First-principles data

AuAlTe2 [P3m1]; SevenNet-0 (machine-learned potential); atomic volume 31.2 Å³/atom
Sc$_2$GaAl$_2$N$_5$ [No. 44]; PBEsol; formation enthalpy -1.35 eV/atom
SnGeO2 [Cmc21]; r2SCAN+rVV10; calculated lowest direct band-gap energy E$_{dir}$ 2.421 eV
body-centered cubic Mg; PBE; density of electronic states g(E) within roughly 0.2 eV on either side of the Fermi level 0.380 states/eV per atom; C11 28.11 GPa; C12 35.92 GPa; C44 24.73 GPa
RuNi$_3$Si$_4$ [No. 6]; GFN1-xTB (tight binding); K$_0$ 105 GPa
tetragonal perovskite PbTiO$_3$, biaxial ε$_∥$ = +3%, (001) plane; PBEsol (remark: doubtful); minimum optical phonon frequency ω$_{min}$ at the Γ point (imaginary modes negative) -95.29 cm-1
Zn$_2$Si$_2$S$_3$Te$_3$ [No. 12]; rev-vdW-DF2; atomic volume 21.9 Å³/atom
cubic perovskite SrTiO$_3$, biaxial ε$_∥$ = +1%, (001) plane; GW (G0W0 from PBE); calculated lowest direct band-gap energy E$_{dir}$ 3.490 eV; vs experiment: unstrained SrTiO3 (cubic perovskite, Pm-3m): smallest direct gap 3.77 eV (single crystal, 300 K, spectroscopic ellipsometry)
Al$_4$PAs$_3$ [No. 215]; PET-OMat-S (machine-learned potential); minimum optical phonon frequency ω$_{min}$ at the Γ point (imaginary modes negative) 97.89 cm-1
SnCuO$_2$, 2D slab, uniaxial strain ε$_{xx}$ = +0.8%, x ∥ shortest lattice vector; PBEsol; average distance from each atom to its closest neighbor 2.002 Å; separation of the outermost nuclei along the surface normal 1.517 Å; shortest O–X distance (X in the first shell) 1.920 Å; longest O bond length in the first coordination shell 1.938 Å; in-plane transverse strain -0.373 %
AlBP2 [P-4m2]; r2SCAN; calculated band gap E$_g$ 0.95 eV
WMo$_3$N$_4$ [No. 187], -1.5% [0001] uniaxial strain; PBEsol; unit-cell edge length a 2.847 Å; cell length c 11.18 Å; theoretical density 11.16 g/cc; average distance from each atom to its closest neighbor 2.137 Å; shortest Mo–X distance (X in the first shell) 2.131 Å; longest Mo bond length in the first coordination shell 2.211 Å
HfZrTi2O8 [Amm2]; r2SCAN (remark: doubtful); m$_e$* 1.18 mₑ
chalcopyrite AgInSe2 [I-42d]; PBEsol; theoretical density 5.787 g/cc; average distance from each atom to its closest neighbor 2.607 Å; unit-cell edge length a 6.063 Å; cell length c 11.88 Å; average of the 4 shortest interatomic distances from the Ag site 2.607 Å; vs experiment: density 5.8 g/cm³ (chalcopyrite), a = 6.092, c = 11.64 Å (diffraction)
TaMo$_2$ [No. 164]; r2SCAN; atomic volume 16.4 Å³/atom
HfGeSi2O8 [P3m1]; revTPSS; direction-averaged hole mass m$_h$ (harmonic mean) 1.988 mₑ
YAlBN$_3$ [No. 164]; rVV10; atomic volume 14.1 Å³/atom
GePbCSn [No. 156]; rev-vdW-DF2; theoretical density 7.387 g/cc; average distance from each atom to its closest neighbor 2.458 Å; unit-cell edge length a 3.633 Å; cell length c 16.15 Å; d$_{avg}$ (Pb site to first-shell neighbours) 2.782 Å
beta-tridymite SiO2 [P63/mmc]; PBEsol (remark: doubtful); direction-averaged hole mass m$_h$ (harmonic mean) 1.456 mₑ
Mn$_4$InAlC$_2$ [No. 187], with the lattice vectors of Ti$_4$InAlC$_2$; PBEsol; density of electronic states g(E) within roughly 0.2 eV on either side of the Fermi level 0.475 states/eV per atom; spin polarization P close to the Fermi level -26.01 %; maximum local spin moment 2.572 Bohr magnetons
Al3B2As3Sb2 [R3m], at 4 GPa; r2SCAN; density of electronic states g(E) within roughly 0.2 eV on either side of the Fermi level 0.052 states/eV per atom
Ir$_2$Cu$_3$Al$_3$ [No. 187], under 2 GPa; PBE; density of electronic states g(E) within roughly 0.2 eV on either side of the Fermi level 0.411 states/eV per atom
Cs$_3$AgO [No. 194], biaxial ε$_∥$ = -3%, (10-10) plane; PBEsol; cell length c 6.861 Å; theoretical density 4.725 g/cc; average distance from each atom to its closest neighbor 2.981 Å; shortest Cs–X distance (X in the first shell) 2.758 Å; longest Cs bond length in the first coordination shell 2.778 Å; out-of-plane strain ε$_⊥$ for the (10-10) orientation 1.276 %
orthorhombic-I HfO2 [Pbca]; PBEsol; atomic volume 11.3 Å³/atom; vs experiment: volume 11.04 Å³/atom (diffraction)
TiW [No. 65], +3% biaxial strain in (010), no Poisson relaxation; PET-OMAD-S (machine-learned potential) (remark: without LO-TO splitting); highest phonon wavenumber at q = 0 (without LO–TO splitting) 199 cm-1
Cu$_5$Cl$_3$Br$_2$ [No. 71]; PBE+rVV10L+U (remark: doubtful); direction-averaged hole mass m$_h$ (harmonic mean) 0.685 mₑ
Na$_2$HgI$_4$ [No. 82], biaxial ε$_∥$ = -1%, (001) plane; HSE06@PBE; calculated band gap E$_g$ 3.21 eV
BaCaSn$_2$O$_6$ [No. 123]; PBEsol (remark: doubtful: it includes the strain energy of another functional's geometry); formation enthalpy -2.19 eV/atom
NbZr$_3$O$_8$ [No. 139], under 3 GPa; PBEsol; density of electronic states g(E) within roughly 0.4 eV on either side of the Fermi level 0.330 states/eV per atom
Pd$_3$GaBiS$_2$ [No. 166]; LDA (remark: doubtful: it includes the strain energy of another functional's geometry); formation enthalpy -0.38 eV/atom
Ru$_2$CoNiAl$_4$ [No. 65], biaxial ε$_∥$ = -1%, (001) plane; r2SCAN; unit-cell edge length a 5.838 Å; lattice parameter b 11.37 Å; cell length c 2.971 Å; theoretical density 7.206 g/cc; average distance from each atom to its closest neighbor 2.507 Å; shortest Al–X distance (X in the first shell) 2.495 Å
CuInO$_2$ [No. 160]; r2SCAN (remark: doubtful: it includes the strain energy of another functional's geometry); formation enthalpy -1.02 eV/atom